{"formula": "IrTiSi", "sg": "P-62m", "xc": "r²SCAN", "calculated band-gap energy [eV]": 0.00}
{"formula": "Mo3B4", "sg": "Immm", "xc": "HISS+SOC", "calculated band-gap energy [eV]": 0.00}
{"formula": "nitrous oxide (N2O)", "sg": "Pnma", "case": "at 6 GPa", "xc": "GLLB-SC", "calculated band-gap energy [eV]": 8.31}
{"formula": "calcium tetraborate (CaB4O7)", "sg": "Cmcm", "xc": "DD-r2SCANH", "calculated band-gap energy [eV]": 10.43}
{"formula": "copper germanium sulfide (Cu2GeS3)", "sg": "Cm", "case": "Imm2 order", "xc": "HSE", "remark": "doubtful", "calculated band-gap energy [eV]": 0.65, "expt.": "Cu2GeS3 (Cc): band gap = 1.65 eV (powder, 295 K, quantum-efficiency edge)"}
{"formula": "InAgZr", "sg": "P-62m", "xc": "r²SCAN", "calculated band-gap energy [eV]": 0.00}
{"formula": "ZnCu2O3", "sg": "P-3m1", "xc": "r²SCAN", "calculated band-gap energy [eV]": 0.00}
{"formula": "TaW5", "sg": "C2/m", "xc": "HSE", "calculated band-gap energy [eV]": 0.00}
{"formula": "H-type lanthanum disilicate", "case": "-0.8% uniaxial strain along [010]", "xc": "AM05", "calculated band-gap energy [eV]": 4.80}
{"formula": "ZrMnCu2S4", "sg": "Fmm2", "xc": "r²SCAN", "calculated band-gap energy [eV]": 1.43}
{"formula": "GaAl5PAs2Sb3", "sg": "Cm", "xc": "B1WC", "calculated band-gap energy [eV]": 1.41}
{"formula": "NiIr2Ti", "sg": "I-4m2", "case": "on the lattice of TiCo2Ni", "xc": "r²SCAN", "calculated band-gap energy [eV]": 0.00}
{"formula": "PbLa2O4", "sg": "Fd-3m", "case": "on the lattice of BaLa2O4", "xc": "HSE", "calculated band-gap energy [eV]": 3.86}
{"formula": "GeAs2Te4", "sg": "R-3m", "xc": "LDA (VWN)", "calculated band-gap energy [eV]": 0.22}
{"formula": "Cu4KAs3", "sg": "P4/mmm", "xc": "optPBE-vdW", "calculated band-gap energy [eV]": 0.00}
{"formula": "FeTe3", "sg": "P21/m", "xc": "M06-SX", "calculated band-gap energy [eV]": 0.00}
{"formula": "SnMnCd", "sg": "P4/nmm", "xc": "GGA-PBEsol", "remark": "not the ground state", "calculated band-gap energy [eV]": 0.00}
{"formula": "Zr4Ni5Pt3Sn4", "sg": "P-43m", "xc": "HSE", "calculated band-gap energy [eV]": 0.00}
{"formula": "Rb2CdPb", "sg": "Cmcm", "case": "on the lattice of Cs2CdPb", "xc": "r²SCAN", "calculated band-gap energy [eV]": 0.17}
{"formula": "Co2Pt4AuNi", "sg": "P4mm", "xc": "HSE", "calculated band-gap energy [eV]": 0.00}
{"formula": "Pu3Sn", "sg": "P4mm", "case": "+1% biaxial strain in the (100) plane", "xc": "GGA-PBEsol", "calculated band-gap energy [eV]": 0.00}
{"formula": "BaAl2NbO6", "sg": "I-42m", "case": "at 2 GPa", "xc": "GGA-PBEsol", "calculated band-gap energy [eV]": 0.00}
{"formula": "Mg2LaRh", "sg": "Cmcm", "xc": "r²SCAN", "remark": "doubtful: it relaxed to a cell whose proportions differ from the given one's by over 8%", "calculated band-gap energy [eV]": 0.00}
{"formula": "CrRbS2O8", "sg": "P-3", "xc": "DD-r2SCANH", "calculated band-gap energy [eV]": 7.40}